Task: estimate the r2SCAN result for ZrSiS (zirconium silicon sulfide) (space group P4/nmm) (remark: without LO-TO splitting).
Answer: highest-frequency Γ mode without LO–TO splitting 352 1/cm
Experiment gives it a highest zone-centre phonon of 347 cm⁻¹ (tetragonal PbFCl-type, single crystal, 300 K, Raman spectroscopy).

Task: estimate the PBEsol result for perovskite lanthanum scandate (uniaxial [100] strain of +4.5%) (remark: without LO-TO splitting).
Answer: highest-frequency Γ mode without LO–TO splitting 640 1/cm

Task: estimate the LDA result for GaAl3N4 (space group P3m1) (-0.8% uniaxial strain along [0001]) (remark: without LO-TO splitting).
Answer: highest-frequency Γ mode without LO–TO splitting 829 1/cm

Q: What does PBEsol give for delafossite CuInO2 (space group R-3m) (remark: without LO-TO splitting)?
A: The highest-frequency Γ mode without LO–TO splitting is 656 1/cm.
When it is measured, the highest zone-centre phonon is 678 cm⁻¹ (3-layer polytype, powder, Raman).